Crystal & Space group & System & Method & Remark & Theoretical band gap [eV] & experimental value \\
\hline
cubic Ni2CuSn & Fm-3m & -1% isotropic strain within the (111) plane & DFT-PBEsol & - & 0.0 & - \\
cubic Rb2NaFeBr6 & Fm-3m & - & M06-SX & not the ground state & 2.8 & - \\
Ba3ZrTi2O9 & P-3m1 & - & evGW0@r2SCAN & - & 4.1 & - \\
MoRu3 & Pmm2 & -1% uniaxial strain along [010] & BLYP & - & 0.0 & - \\
monoclinic ScBiS3 & P2_1/m & - & SOGGA11-X & - & 3.5 & - \\
monoclinic W4Te5S3 & Cm & - & rVV10 & - & 0.7 & - \\
orthorhombic GaIn5As3Sb3 & Pmm2 & uniaxial strain ε = +1.2% along [100] & hybrid DFT (HSE06) & - & 0.2 & - \\
hexagonal N & P6_3/mmc & - & GW (G0W0@HSE06) & - & 14.0 & N2 (Pa-3): optical gap = 8.5 eV (film, 6 K, VUV absorption) \\
monoclinic CoPt2Ni8 & C2/m & - & hybrid DFT (HSE06) & - & 0.0 & - \\
FeCo4Pt & P6/mmm & - & r2SCAN-L & - & 0.0 & - \\
tetragonal MgCd4Se5 & I-4 & - & TPSSh & - & 1.8 & - \\
monoclinic Ge2SnSe2Te2 & C2/m & - & hybrid DFT (HSE06) & - & 0.0 & - \\
InGa6P3As4 & R3m & +3% biaxial strain in the (0001) plane & hybrid DFT (HSE06) & - & 1.1 & - \\
monoclinic NbWMoSe6 & Cm & -1% isotropic strain within the (010) plane & HSE06+D3(BJ) & - & 0.0 & - \\
Hf3SiO8 & I-42m & - & vdW-DF & - & 4.5 & - \\
tetragonal La2Zn5Al3 & P-4m2 & under 4.5 GPa & DFT-PBEsol & - & 0.0 & - \\
tetragonal Ta3Ge & I-4 & - & hybrid DFT (HSE06) & - & 0.0 & Ta3Ge (A15 (Cr3Si type), Pm-3n): band gap = 0 eV (a metal, no gap) \\
L12 VPd3 & - & +1% isotropic strain within the (001) plane & PBEsol+SOC & - & 0.0 & - \\
orthorhombic GaAl3P4 & Amm2 & - & RS-DDH & - & 2.2 & - \\
Se & C2221 & +0.5% uniaxial strain along [100] & evGW0@r2SCAN & - & 1.8 & unstrained Se (grey selenium): band gap = 1.8 eV (300 K) \\
orthorhombic Al3BAs3Sb & Amm2 & uniaxial strain ε = -1% along [001] & DFT-PBEsol & - & 0.7 & - \\
TiCrIr6 & P4/mmm & - & DFT (LDA) & - & 0.0 & - \\
NaCl-type InAs & - & - & rSCAN & - & 0.0 & InAs (F-43m): band gap = 0.41 eV (0 K, zero-temperature Varshni value quoted from the literature) \\
orthorhombic Ta3Hf2W3 & Immm & in the unit cell of Ta3Nb2W3 & HISS & - & 0.0 & - \\
marcasite FeS2 & - & - & rev-vdW-DF2 & - & 0.8 & - \\
cubic In3GeN & Pm-3m & under 12 GPa & hybrid DFT (HSE06) & - & 0.0 & - \\
Nb2TaVSi4Sb4 & I4mm & - & MGGAC & - & 0.0 & - \\
orthorhombic PbSi3 & Pmmn & - & DFT (LDA) & - & 0.0 & - \\
cubic TiIrCu4 & F-43m & -1.2% isotropic strain within the (001) plane & DFT (r2SCAN) & - & 0.0 & - \\
tetragonal Cu2HgSnSe4 & I-4 & - & hybrid DFT (HSE06) & - & 0.4 & Cu2HgSnSe4 (tetragonal, I-42m): band gap = 0.17 eV \\
orthorhombic Hg2ZnSSe2 & Cmc2_1 & - & evGW0@r2SCAN & - & 0.6 & - \\
tetragonal Li2RaSiSe4 & I-42m & in the unit cell of Li2RaGeSe4 & sX-LDA & - & 2.5 & - \\